DFT results

BaMg2As2 in I4/mmm by PET-MAD-S 1.6 (machine-learned potential) → formation energy from the elements -1.13 eV per atom
wurtzite OZn, +1% [1$\bar{1}$00] uniaxial strain by HISS → computed band-gap energy 3.46 eV; vs experimental value: unstrained OZn (wurtzite, P63mc): band gap 3.44 eV (single crystal, 10 K, photoluminescence)
Ag$_{2}$PbSe$_{4}$Zn in I$\bar{4}$ by rMS-RPBEl → computed band-gap energy 0.00 eV
B$_{4}$HfW$_{3}$ in Pmm2 by DFT (PBEsol) → lowest zone-center optical phonon frequency (negative if imaginary) 119.2 cm⁻¹, electron-phonon mass enhancement parameter λ 0.524, electron mean free path (EMFP) at 300 K 6.326 nm
AlIn$_{3}$Y$_{6}$Zn$_{2}$ in I4mm by DFT (PBEsol) → formation energy from the elements -0.48 eV per atom
Br$_{2}$HY in P6$_{3}$/mmc, +1.2% biaxial strain parallel to (0001) by r2SCAN+D3(BJ) → volume per atom 22.5 Å3/atom
OPRuY in P4/nmm by DFT (r2SCAN) → a 3.964 angstrom, length of lattice vector c 7.937 angstrom, density 6.311 g/cm3, mean nearest-neighbour (NN) spacing 2.278 angstrom
Mg2Hg2Se3S in Pm by DFT (PBEsol) (remark: doubtful) → mean clamped-ion dielectric constant 7.645, mean long-wavelength refractive index 2.765
CrRh$_{2}$Sn in I4/mmm, under uniaxial strain of +2% in the [110] direction, other dimensions fixed by DFT (PBEsol) → average DOS within approximately ±0.4 eV of the Fermi level 0.593 states/eV per atom, max. Γ phonon freq. (computed cell) 244.4 cm⁻¹, highest spin moment of any atom 2.771 Bohr magnetons, strain-induced change in total energy 6.059 meV per atom, tension-positive uniaxial stress 6.231 GPa
TiV2TaSi4 in Pmm2 by DFT (PBEsol) → room-temperature resistivity 18.9 μΩ-cm
CsPb$_{2}$RbSTe$_{2}$ in Cm, under +1.8% shear between [001] and [010] by hybrid DFT (HSE06) → computed band-gap energy 1.36 eV
MnHg3Se4 in P-42m by DFT (PBEsol) → formation energy from the elements -0.22 eV per atom